Compound & Space group & Theory & Result & experimental value \\
\hline
Sr3Bi2O & Cmcm & HSE06 & computed band gap including spin-orbit coupling 0.00 eV & - \\
ScTaCo2Bi2 & Pmn21 & r2SCAN & energy separation between the two highest valence bands 0.13 eV & - \\
C16H13N3O4 & P-1 & r2SCAN+rVV10 shifted to the HSE06 gap & long-wavelength index of refraction 1.82; clamped-ion dielectric permittivity ε(∞) 3.30; real refractive index (589 nm) 1.88; birefringence Δn at long wavelengths 0.325; birefringence Δn at 589 nm 0.399; photon energy hν at the 1 per micron onset of direct absorption 2.69 eV & - \\
Rb4Ca3Cl10 & I4/mmm & r2SCAN+rVV10 & electron occupation of the 4p subshell per rubidium atom 6.0; rubidium 4p band centre (filled states only, valence band top at zero) -8.69 eV; electron occupation of the 3p subshell per chlorine atom 5.8; chlorine 3p band centre (filled states only, valence band top at zero) -1.01 eV & - \\
triclinic La4 O12 Ti3 & P$\bar{1}$, triclinic & r2SCAN & r2SCAN band gap before spin-orbit correction 3.64 eV & La4 O12 Ti3 (R-3): band gap 3.9 eV (powder, diffuse reflectance) \\
Sr3Au2Ge4 & C2/m & r2SCAN & computed band gap including spin-orbit coupling 0.00 eV & - \\
hexagonal B6 Ir9 La2 & P6/mmm, hexagonal & r2SCAN & V$_{zz}$ at the La nucleus 20.3 ×10²¹ V/m²; electric field gradient asymmetry η at the lanthanum nucleus 0.00; La NQCC (absolute value) 101 MHz; maximum lanthanum nuclear quadrupole resonance (NQR) frequency 21.7 MHz & - \\
La2O2(SeO4) & C2/c & GW (G₀W₀@r2SCAN) & computed bandgap 5.95 eV & - \\